First-principles data

| Formula | Space group | System | Functional | Remark | Highest phonon wavenumber at q = 0 (without LO–TO splitting) [cm⁻¹] | experiment |
|---|---|---|---|---|---|---|
| LaPtAuIn | R3m | - | GGA-PBEsol | without LO-TO splitting | 162 | - |
| Heusler InLaAg2 | - | - | HSE06 hybrid DFT | without LO-TO splitting | 134 | - |
| La2ZnAl3 | R-3m | lattice parameters set to Sc2ZnAl3 values | HSE06 hybrid DFT | without LO-TO splitting | 444 | - |
| Hf2NiSi2 | Immm | lattice parameters set to Hf2PdSi2 values | r2SCAN meta-GGA | without LO-TO splitting | 343 | - |
| TaNO | C2/m | -1.6% biaxial strain in the (001) plane | GGA-PBEsol | without LO-TO splitting | 986 | unstrained TaNO (P21/c): highest zone-centre phonon = 835 cm⁻¹ (powder, Raman at ambient conditions) |
| Zn3IrAu2 | P4/mmm | - | r2SCAN meta-GGA | without LO-TO splitting | 203 | - |
| HfVTi2N4 | I4/mmm | - | GGA-PBEsol | not the ground state; doubtful; without LO-TO splitting | 610 | - |
| Fe7Al2 | P-3m1 | +3.6% biaxial strain in the (0001) plane | GGA-PBEsol | without LO-TO splitting | 358 | - |
| CoPt3 | C2/m | biaxially strained by +1.2% in the (001) plane | HSE06 hybrid DFT | without LO-TO splitting | 210 | - |
| MgGa2SiSb4 | I-42m | - | r2SCAN meta-GGA | without LO-TO splitting | 332 | - |
| PdSnS4 | C2/m | - | r²SCAN+D3(BJ) | without LO-TO splitting | 342 | - |
| MgLi2SiSe4 | I-42m | - | HSE06 hybrid DFT | without LO-TO splitting | 453 | - |
| LuZrTaO6 | P42nm | - | SevenNet-l3i5 (machine-learned potential) | without LO-TO splitting | 781 | - |
| CaMg5Se6 | C2/m | at 8 GPa | r2SCAN meta-GGA | without LO-TO splitting | 352 | - |
| fluorite-type PtSn2 | - | biaxially strained by +2.4% in the (110) plane | GGA-PBEsol | without LO-TO splitting | 144 | - |
| ZrPt2S2Se4 | C2/m | - | rVV10 | without LO-TO splitting | 315 | - |
| Ag2CaCl4 | C2/m | - | r²SCAN+D3(BJ) | without LO-TO splitting | 243 | - |
| Co2N | Pnnm | biaxially strained by +0.8% in the (001) plane | HSE06 hybrid DFT | without LO-TO splitting | 639 | - |
| BiAsO4 | I41/a | - | r2SCAN meta-GGA | without LO-TO splitting | 809 | - |
| Rb2TlI3 | Immm | biaxially strained by +1.5% in the (001) plane | r2SCAN meta-GGA | without LO-TO splitting | 78 | - |
| Sc2Se3 | P21/m | - | PET-OMAD-S (machine-learned potential) | without LO-TO splitting | 307 | - |
| ordered In0.25Al0.75Sb | R3m | - | GGA-PBEsol | without LO-TO splitting | 320 | - |
| CdZn3SeTe3 | R3m | at 4 GPa | r2SCAN meta-GGA | without LO-TO splitting | 238 | - |
| CTe2 | Pa-3 | at a pressure of 1.5 GPa | r²SCAN+D3(BJ) | without LO-TO splitting | 1113 | - |